Computed values

Crystal; Space group; System; observed; Functional; Remark; Result
monoclinic Mo2Re2S5Se3; Pm, No. 6; -; -; PBE+D3(BJ); -; "unit-cell parameter a 5.492 angstrom; b 3.151 angstrom; unit-cell parameter c 12.37 angstrom; density ρ 7.461 g cm⁻³; average nearest-neighbor distance 2.422 angstrom; angle between the a and c axes of the conventional cell 90.30 degrees"
Ga3P2Sb; P3m1; -; -; MACE-MPA-0 (machine-learned potential); -; "Hill shear modulus 32.10 GPa; E_VRH 82.65 GPa; elastic modulus C11 105.1 GPa; elastic modulus C12 39.81 GPa; elastic modulus C13 41.06 GPa; elastic modulus C33 131.9 GPa"
PdSb2; Pa-3; -; volume 22.45 Å³/atom (diffraction); PBE; -; volume per atom 24.0 Å³ per atom
ZrSnSe3Te; -; isolated sheet, -1.5% biaxial strain in its plane; -; PBEsol; -; lowest q = 0 optical phonon frequency ν_opt (minus sign if imaginary) 47.15 cm-1
monoclinic ordered CdS0.8Se0.2; Cm, No. 8; -; -; GLLB-SC; -; hole effective mass mh* harmonically averaged over directions 0.405 mₑ
orthorhombic titanium orthosilicate (TiSiO4); Cmmm, No. 65; -; -; PBEsol; -; volume per atom 9.1 Å³ per atom
hexagonal BaAgBi; P63/mmc, No. 194; -; -; optB88-vdW; without LO-TO splitting; ω_max(Γ) 119 cm-1
orthorhombic W2TiMoSe8; Pmm2, No. 25; +1% biaxial strain in the (010) plane; -; GFN1-xTB (tight binding); doubtful: it relaxed to a cell whose proportions differ from the given one's by over 8%; "DOS within ~0.4 eV of EF 0.402 states/eV per atom; strain-induced change in total energy 1.797 meV/atom; average in-plane stress (tensile positive) 1.480 GPa"
trigonal NbMoSe3S; P3m1, No. 156; -3% biaxial strain in the (0001) plane; -; PBEsol; -; DOS at EF 0.508 states/eV per atom
BaSrRu2O6; Imm2; -0.8% biaxial strain in the (001) plane; -; PBE; -; total magnetic moment per atom 0.38 μ_B/atom
L10 NiZn; P4/mmm, No. 123; +0.5% uniaxial strain along [110]; unstrained NiZn (P4/mmm): volume 12.19 Å³/atom (diffraction); optB88-vdW; -; volume per atom 12.1 Å³ per atom
CoFe; Cmmm; -; -; EAM (force field); -; total energy with respect to the Pmm2 structure -2.46 meV/atom